Computed values

Within RPA@r²SCAN, trigonal As1 Ca1 O6 Sb1 (P312) is found to have an energy of formation of -2.05 eV per atom.
InAl2B2As5 (C2) (Cm order with 53% unlike pairs) was studied in HSE06, where its density equals 4.783 g/cm³ and its mean distance to the nearest neighbour equals 2.228 Å.
Within rigid-ion Morse (force field), monoclinic Co2 Mg1 O3 (C2/m) is found to have a lowest optical phonon at the zone centre (negative if imaginary) of 153.4 cm⁻¹.
triclinic C₂₄H₁₂B₂N₄S₄ (P1̄) (at 0.5 GPa) was studied in rVV10, where its lowest optical phonon at the zone centre (negative if imaginary) equals 38.13 cm⁻¹.
rhombohedral Al1 N4 Nb1 Ti2 (R3m) was studied in TASK, where its calculated band gap equals 0.00 eV.
cubic antiperovskite Ca₃SnO (-0.75% biaxial strain in the (110) plane) was studied in r²SCAN, where its energy relative to the unstrained cell equals 1.350 meV/atom and its mean in-plane stress, positive in tension equals -1.135 GPa.
Within PBEsol, tetragonal Ce2 In8 Pd1 (P4/mmm) (+3% uniaxial strain along [100], other dimensions held) is found to have a largest spin moment on one atom of 0.563 μB, an energy relative to the unstrained cell of 7.505 meV/atom and a uniaxial stress, positive in tension of 3.407 GPa.
Within LDA, Hf2ZrN2 (R3m) (at 5 GPa) is found to have a volume of 13.1 Å³ per atom.
Within HSE06, BaAgCuSe2 (Cmme) is found to have a calculated band gap of 1.90 eV.
Within r²SCAN, orthorhombic In1 Pd2 Sr1 (Pmma) (-2% biaxial strain in the (001) plane) is found to have a volume of 22.3 Å³ per atom.
monoclinic Lu2 O7 Si2 (C2/m) (at 3 GPa) was studied in PBEsol, where its volume equals 12.3 Å³ per atom. In the lab, Lu2 O7 Si2 (C2/m) at ambient pressure shows a volume of 12.51 Å³/atom (293 K, diffraction).
1T-VSe₂ was studied in HSEsol, where its net moment equals 0.36 μB per atom.